Simulation summary

Zn2SnSe4 (P-42m, No. 111) by DFT-r2SCAN => lattice parameter along the a axis 5.668 Å, c 5.571 Å, mass density 5.245 g/cm³, mean distance to the closest neighbouring atom 2.480 Å, mean separation ⟨d⟩ between selenium and its 3 closest neighbors 2.497 Å
Ba10CaLa (I4/mmm, No. 139) by DFT-PBEsol => average volume per atom 53.7 Å^3/atom
ScCo2In (Fm-3m, No. 225) by OFR2 => ΔEf -0.26 eV/atom
BiMoN3 (Cmcm, No. 63), -3% biaxial strain in the (001) plane, other dimensions held by DFT-PBEsol (remark: without LO-TO splitting) => highest optical phonon frequency at Γ 874 cm^-1
SrAl2S4 (I422) by QSGW => calculated band-gap energy 6.01 eV
CaSc3 (P-6m2, No. 187) by SCAN (remark: doubtful: it includes the strain energy of another functional's geometry) => ΔEf 0.12 eV/atom
Al4S4TeSe (Cm) by PET-MAD-S 1.6+D3(BJ) (machine-learned potential) => ΔEf -1.08 eV/atom
Fr4Na4TeSe3 (I4mm, No. 107) by DFT-r2SCAN => electron band mass 0.22 mₑ
SrSnSSe (P4/mmm, No. 123) by MS2 => average volume per atom 27.5 Å^3/atom
Li5NBr2 (Immm, No. 71), at 12 GPa by DFT-HSE06 => calculated direct gap Eg,dir 3.462 eV
Sr3SSe2 (P-3m1), at 1 GPa by M05 => calculated direct gap Eg,dir 4.872 eV
Ga5N3As2 (R3m), +1% biaxial strain in the (10-10) plane by DFT-HSE06 => calculated band-gap energy 0.00 eV
L10 FePt (P4/mmm, No. 123) by r2SCAN+SOC => net magnetization 1.77 μB per atom; vs measured: net moment = 1.7 μB/atom
RbIF6 (R-3) by PBEsol+D3(BJ) => one-third of the trace of the high-frequency dielectric tensor 2.421, zero-frequency electronic refractive index (directional average) 1.556, birefringence (ne − no) 0.029
InB3P4 (P-4m2, No. 115) by DFT-HSE06 => calculated direct gap Eg,dir 0.695 eV
AgCuMgSiTe4 (I-4) by DFT-HSE06 => calculated band-gap energy 1.51 eV
NbAuLi (Cmme, No. 67), at 6 GPa by PET-OMat-S (machine-learned potential) (remark: without LO-TO splitting) => highest optical phonon frequency at Γ 462 cm^-1
Hf2GeSiO8 (Cmm2, No. 35) by DFT-r2SCAN => average volume per atom 10.4 Å^3/atom
Cu3Au-type VIr3 by DFT-r2SCAN => average volume per atom 13.8 Å^3/atom; vs measured: volume = 13.83 Å³/atom (diffraction)
FeTaF6 (Fm-3m, No. 225), +2% uniaxial strain along [001], other dimensions held by TM => near-Fermi-level density of states (DOS, window half-width ≈ 0.2 eV) 0.585 states/eV per atom, degree of spin polarisation around EF -100 %, largest on-site spin moment 3.435 Bohr magnetons
Ca4CoCuAg2N2 (I4/mmm, No. 139) by DFT-HSE06 => lowest optical phonon frequency at Γ (imaginary shown as negative) 45.47 cm^-1
Ba2AlNbO6 (Fm-3m, No. 225) by GW (G₀W₀@HSE06) => calculated direct gap Eg,dir 5.162 eV
BaSrCu4O4 (I-4m2, No. 119) by TM (remark: doubtful) => hole effective mass (harmonic mean over directions) 1.578 mₑ
VPd3 (Pm-3m) by DFT-HSE06 => net magnetization 0.57 μB per atom
Ba2AgPO6 (I4/m, No. 87) by BLYP => calculated band-gap energy 0.32 eV
RbAuS (P-6m2, No. 187) by DFT-PBEsol => average volume per atom 26.0 Å^3/atom; vs measured: RbAuS (Cmcm): volume = 29.63 Å³/atom (diffraction)
TiGe2C3 (P6_3mc, No. 186) by DFT-PBEsol => hole effective mass (harmonic mean over directions) 0.566 mₑ, isotropic shear modulus μ (Hill approximation) 87.87 GPa, Hill Young's modulus EH 225.9 GPa, elastic modulus C11 343.8 GPa, elastic modulus C12 103.7 GPa
In4S2Te3Se (P1, No. 1) by DFT-r2SCAN => mean separation ⟨d⟩ between selenium and its 3 closest neighbors 2.665 Å
Cd2HgZnSe4 (Amm2, No. 38) by Stillinger-Weber (force field) => isotropic shear modulus μ (Hill approximation) 27.92 GPa, Hill Young's modulus EH 72.01 GPa, Voigt-Reuss-Hill Poisson ratio ν_VRH 0.290, isotropic aggregate VP 3.862 km/s, transverse elastic wave velocity in the polycrystal 2.102 km/s, elastic-constant Debye temperature TD 234.1 K
rhombohedral InSe by r2SCAN+D4 => average volume per atom 29.8 Å^3/atom
MgAl2O4 (R3m) by DFT-HSE06 => calculated band-gap energy 6.49 eV
Li2TlAsBr6 (R-3, No. 148) by DFT-r2SCAN (remark: without LO-TO splitting) => highest optical phonon frequency at Γ 275 cm^-1